{"compound": "orthorhombic BLaS3", "space_group": "Pna21, #33", "method": "r²SCAN", "refractive index for polarisation parallel to the a-axis": 2.363, "index of refraction for b-polarized light": 2.477, "refractive index for light polarized along the c axis": 2.459}
{"compound": "tetragonal GeHg2P4Si", "space_group": "I-4, #82", "method": "r²SCAN", "no": 3.629, "refractive index for light polarized along the c axis": 3.588}
{"compound": "minyulite (KAl2(PO4)2(OH)·4H2O)", "method": "r²SCAN", "refractive index for polarisation parallel to the a-axis": 1.556, "index of refraction for b-polarized light": 1.563, "refractive index for light polarized along the c axis": 1.553, "experimental value": "refractive index = 1.531 (minyulite, at 589 nm, least principal value), refractive index = 1.538 (minyulite, at 589 nm, greatest principal value)"}
{"compound": "tetragonal Ca(AsF6)2 (calcium hexafluoroarsenate)", "space_group": "P-4m2, #115", "method": "r²SCAN", "no": 1.392, "refractive index for light polarized along the c axis": 1.389}
{"compound": "tetragonal Nb2PdRuSn2", "space_group": "I-42d, #122", "method": "r²SCAN", "no": 4.896, "refractive index for light polarized along the c axis": 4.898}
{"compound": "GaSb3(PO4)6", "space_group": "R3", "method": "r²SCAN", "no": 1.671, "refractive index for light polarized along the c axis": 1.665}
{"compound": "monoclinic AgAlP2Se6", "space_group": "C2, #5", "method": "r²SCAN and r²SCAN+rVV10", "refractive index nz for z-polarised light": 2.215, "refractive index for polarisation parallel to the a-axis": 3.017, "index of refraction for b-polarized light": 3.023}
{"compound": "YAB (YAB)", "method": "r²SCAN", "no": 1.780, "refractive index for light polarized along the c axis": 1.706, "experimental value": "refractive index = 1.7553 (at 1064 nm, in the basal plane), refractive index = 1.6869 (at 1064 nm, along c)"}
{"compound": "tetragonal Ag2F2SeSr2Te", "space_group": "P4mm, #99", "method": "r²SCAN", "no": 2.414, "refractive index for light polarized along the c axis": 2.135}
{"compound": "rhombohedral CdS (cadmium sulfide)", "space_group": "R3m, #160", "method": "r²SCAN and r²SCAN+rVV10", "no": 2.330, "refractive index for light polarized along the c axis": 2.337, "experimental value": "CdS (greenockite, P63mc): refractive index = 2.529 (at 589 nm, along c, 293 K); CdS (wurtzite, P63mc): refractive index = 2.493 (single crystal, at 600 nm, in the basal plane, 298 K)"}
{"compound": "orthorhombic GaO6Y3", "space_group": "Cmc21, #36", "method": "r²SCAN", "refractive index for polarisation parallel to the a-axis": 1.950, "index of refraction for b-polarized light": 1.946, "refractive index for light polarized along the c axis": 1.985}
{"compound": "monoclinic GeKS4Y", "space_group": "P21, #4", "method": "r²SCAN and r²SCAN+rVV10", "refractive index n for polarisation along θ = 3° from z, φ = 0° from x": 1.950, "index of refraction for b-polarized light": 2.190, "refractive index n for polarisation along θ = 87° from z, φ = 180° from x": 2.240}
{"compound": "monoclinic Ca4PrO(BO3)3 (praseodymium calcium oxyborate)", "space_group": "Cm, #8", "method": "r²SCAN", "refractive index n for polarisation along θ = 27° from z, φ = 180° from x": 1.727, "index of refraction for b-polarized light": 1.752, "refractive index n for polarisation along θ = 63° from z, φ = 0° from x": 1.760}
{"compound": "rhombohedral CdGaPS", "space_group": "R3m, #160", "method": "r²SCAN", "no": 2.743, "refractive index for light polarized along the c axis": 2.719}
{"compound": "BaSrTeS", "space_group": "R3m", "method": "r²SCAN", "no": 2.244, "refractive index for light polarized along the c axis": 2.230}
{"compound": "BaGeTeO6", "space_group": "P-6c2", "method": "r²SCAN", "no": 1.841, "refractive index for light polarized along the c axis": 1.731}
{"compound": "orthorhombic AlCa2InS5", "space_group": "Cmc21, #36", "method": "r²SCAN", "refractive index for polarisation parallel to the a-axis": 2.371, "index of refraction for b-polarized light": 2.345, "refractive index for light polarized along the c axis": 2.324}
{"compound": "NaSnN", "space_group": "P63mc", "method": "r²SCAN and r²SCAN+rVV10", "no": 2.893, "refractive index for light polarized along the c axis": 2.306}
{"compound": "CaSc2TiO6", "space_group": "R3", "method": "r²SCAN", "no": 2.145, "refractive index for light polarized along the c axis": 2.070}
{"compound": "orthorhombic AlNbO4 (aluminum niobate)", "space_group": "Pnc2, #30", "method": "r²SCAN", "refractive index for polarisation parallel to the a-axis": 2.131, "index of refraction for b-polarized light": 2.247, "refractive index for light polarized along the c axis": 2.107}
{"compound": "SrCuPS4", "space_group": "I-4", "method": "r²SCAN", "no": 2.345, "refractive index for light polarized along the c axis": 2.172}
{"compound": "monoclinic F7HfIn3", "space_group": "Cm, #8", "method": "r²SCAN", "refractive index n for polarisation along θ = 57° from z, φ = 0° from x": 1.750, "index of refraction for b-polarized light": 1.868, "refractive index n for polarisation along θ = 33° from z, φ = 180° from x": 1.930}
{"compound": "orthorhombic Zn(NH3)CO3", "space_group": "Pna21, #33", "method": "r²SCAN and r²SCAN+rVV10", "refractive index for polarisation parallel to the a-axis": 1.600, "index of refraction for b-polarized light": 1.582, "refractive index for light polarized along the c axis": 1.513}
{"compound": "hexagonal K2TiF6 (potassium hexafluorotitanate)", "space_group": "P63mc, #186", "method": "r²SCAN", "no": 1.486, "refractive index for light polarized along the c axis": 1.470, "experimental value": "K2TiF6 (P-3m1): refractive index = 1.475 (at 589 nm, in the basal plane, optical microscopy), refractive index = 1.456 (powder, at 589 nm, along c, grain immersion in white light)"}